Simulation summary

AlN (aluminum nitride) | r²SCAN+rVV10 | average volume per atom 10.4 Å³ per atom; vs lab value: volume = 10.43 Å³/atom (diffraction)
Y5Hf3N8 in R-3m | r²SCAN+rVV10 | average volume per atom 13.2 Å³ per atom
BaAcSiO₃N in Pnma | SCAN | average volume per atom 15.0 Å³ per atom
Sc₆Cu₁₇Al₇ in Fm3̄m | r²SCAN | average volume per atom 14.3 Å³ per atom
Sc₂TaAgC₂ in P6₃/mmc | r²SCAN | average volume per atom 14.7 Å³ per atom
Ge₂Sb in C2/m | r²SCAN | average volume per atom 27.8 Å³ per atom
Li₂CdGeO₄ in I4̄2m | r²SCAN | average volume per atom 11.5 Å³ per atom; vs lab value: Li2CdGeO4 (Pmn21): volume = 11.65 Å³/atom (diffraction)
Ca₃PbO₄ in I4/mmm | HSE06 | average volume per atom 14.9 Å³ per atom
Bi₂₃MoSe₃₀S₆ in Cm | r²SCAN+rVV10 | average volume per atom 29.2 Å³ per atom
Ba₄AcAsS₄ in I4/m | r²SCAN+rVV10 | average volume per atom 32.8 Å³ per atom
spinel MgSc2Se4 in Fd-3m | r²SCAN+rVV10 | average volume per atom 24.6 Å³ per atom
Ca6Y2O9 in P-3m1 | r²SCAN | average volume per atom 13.9 Å³ per atom
LaCo₅Si₃ in Cmcm | r²SCAN | average volume per atom 14.1 Å³ per atom
Bi₃SbTe₆ in R3̄m | r²SCAN+rVV10 | average volume per atom 34.5 Å³ per atom
RbAgHfTe₂S in P2₁/m | r²SCAN | average volume per atom 29.4 Å³ per atom
TiTa₁₁WSi₃B₁₄ in Pmmn | PBEsol | average volume per atom 10.9 Å³ per atom
Zr12TlInC6Te4 in P-6 | r²SCAN | average volume per atom 18.3 Å³ per atom
Sr2AgAsTe in P63/mmc | r²SCAN+rVV10 | average volume per atom 29.2 Å³ per atom
Cu₃Co₂IrO₆ in C2/m | r²SCAN | average volume per atom 10.6 Å³ per atom
NaLi₂In₃Rh₄F₂₄ in R3̄ | r²SCAN | average volume per atom 12.7 Å³ per atom
Cr₃Te₄ in I4̄3m | r²SCAN | average volume per atom 25.6 Å³ per atom
Ta₆V₈Ge₃C₁₀As₃ in Pm | r²SCAN | average volume per atom 12.1 Å³ per atom
Ta₂SiC₃ in R3m | r²SCAN | average volume per atom 11.1 Å³ per atom
CsHf₅N₆ in R3̄m | r²SCAN | average volume per atom 13.3 Å³ per atom
AgAu3Sc4O8 in R-3m | PBEsol | average volume per atom 13.5 Å³ per atom
Gd₄NiGe₃O₁₃ in P6₃ | r²SCAN | average volume per atom 12.6 Å³ per atom
Sc6V21C26 in Fm-3m | r²SCAN | average volume per atom 9.7 Å³ per atom
W₃ReSi₈ in P4/mmm | r²SCAN | average volume per atom 13.3 Å³ per atom
L21 Fe₂TaAl | r²SCAN | average volume per atom 12.6 Å³ per atom
La₂AlP₃ in Pnma | r²SCAN | average volume per atom 23.5 Å³ per atom
LuCu₁₆B₁₅S₃₂ in P4̄ | B3LYP | average volume per atom 15.3 Å³ per atom
TiW₁₇S₃₆ in P6̄m2 | vdW-DF3-opt2 | average volume per atom 17.9 Å³ per atom